We ran GGA-PBEsol on the (1 1 0) surface of chalcopyrite AISe (I-42d) (film thickness 6.6 Å) and found that its ionization potential is 5.6 eV.

We ran r²SCAN on the (11-20) surface of Cd2PCl (R3m) (film thickness 8.6 Å) and found that its calculated smallest direct gap is 1.340 eV.

We ran PBE+D3(BJ) on a neutral vacancy on the sulfur sublattice (site 2 of 3) in Mo2S3Se (P3m1) (24-site supercell) and found that its mean outward shift of the defect site's first shell of neighbours is -0.029 Å and its largest shift of a host atom is 0.036 Å.

In the lab, bulk CuGaS2 (I-42d) shows a band gap of 2.47 eV (295 K, E0(A) transition). When the (1 1 0) surface of chalcopyrite copper thiogallate (film thickness 9.4 Å) is calculated with GGA-PBE, the calculated smallest direct gap is 1.420 eV.

When PbS (Fm-3m) is measured, the shear modulus is 33 GPa (cubic, polycrystal, 293 K, isotropic average from single-crystal data), the Young's modulus is 70.2 GPa (rock salt, ultrasonic sound velocity), the C11 is 124 GPa (galena, 298 K), the C12 is 29.8 GPa (galena, single crystal, 298 K), the C44 is 24.8 GPa (cubic) and the Poisson's ratio is 0.276 (isotropic average of measured elastic constants). We ran SevenNet-0 (machine-learned potential) on galena (lead sulphide) and found that its shear modulus (Hill average) is 22.78 GPa, its Young's modulus (Hill average) is 59.26 GPa, its elastic constant C11 is 110.3 GPa, its elastic constant C12 is 19.13 GPa, its elastic constant C44 is 13.76 GPa and its Poisson's ratio (Hill average) is 0.300.

When cubic perovskite strontium tin oxide is calculated with r2SCAN+D3(BJ), the shear modulus (Hill average) is 105.3 GPa, the Young's modulus (Hill average) is 262.9 GPa, the elastic constant C11 is 335.6 GPa, the elastic constant C12 is 93.38 GPa, the elastic constant C44 is 95.92 GPa and the Poisson's ratio (Hill average) is 0.248.

We ran optB88-vdW on HfSeTe (P3m1) (remark: doubtful: it includes the strain energy of another functional's geometry) and found that its formation energy is -1.2 eV/atom.

We ran LDA on the (1 1 0) surface of Fe2MoTi (P4/mmm) (film thickness 6.3 Å) and found that its magnetic moment is 0.1 μB/atom.

We ran HSE06@PBE on the (0 1 0) surface of orthorhombic calcium dihydride (film thickness 3.5 Å) and found that its ionization potential is 6.2 eV.

We ran GGA-PBE on PtPdRb4C4 (C2/m) (remark: doubtful) and found that its electron effective mass is 0.37 m_e.

When Zr3Hf3N6SO2 (Cm) is calculated with WC, the calculated band gap is 1.2 eV.

We ran r2SCAN+D3(BJ) on the (1 0 0) surface of RuMg3C4 (Immm) (film thickness 3.4 Å) and found that its surface energy is 1.4 J/m2.